Computed values

Q: What does r2SCAN meta-GGA give for Ti4FeC3 [Pmma]?
A: The volume is 12 Å3/atom.

Q: What does r2SCAN meta-GGA give for InAl3As4 [P-43m]?
A: The volume is 24 Å3/atom.

Q: What does r2SCAN meta-GGA give for YMn2AlZr2N6 [Cm]?
A: The volume is 13 Å3/atom.

Task: estimate the r2SCAN+rVV10 result for Ni3CuCd4Zn4 [Amm2].
Answer: volume 14 Å3/atom

Task: estimate the r2SCAN meta-GGA result for Sr10Ni5O19 [Immm].
Answer: volume 13 Å3/atom

Q: What does r2SCAN+rVV10 give for Au2MoO4(CO2) [P42/nnm]?
A: The volume is 22 Å3/atom.

Task: estimate the r2SCAN meta-GGA result for Ta7B2 [Pmc21] (spin-restricted).
Answer: volume 15 Å3/atom

Q: What does DFT (PBEsol) give for ScFe [I4/mcm]?
A: The volume is 16 Å3/atom.

Task: estimate the r2SCAN meta-GGA result for FeMo3S8 [Pm].
Answer: volume 19 Å3/atom

Task: estimate the r2SCAN+rVV10 result for Sc3AsO6 [P21/c].
Answer: volume 14 Å3/atom

Q: What does r2SCAN meta-GGA give for Ga2SbP [I-42d]?
A: The volume is 24 Å3/atom.

When Bi (R-3m) is measured, the volume is 35.39 Å³/atom (diffraction).
Q: What does r2SCAN+rVV10 give for Bi [I4/mcm]?
A: The volume is 32 Å3/atom.

Q: What does r2SCAN meta-GGA give for W2RuC [Amm2]?
A: The volume is 13 Å3/atom.

Q: What does r2SCAN meta-GGA give for Mo3C2 [R-3c]?
A: The volume is 12 Å3/atom.

Q: What does HSE06 hybrid DFT give for Na4CuO3 [Immm]?
A: The volume is 16 Å3/atom.

Task: estimate the r2SCAN meta-GGA result for FeRh3PdAl5 [P4mm].
Answer: volume 13 Å3/atom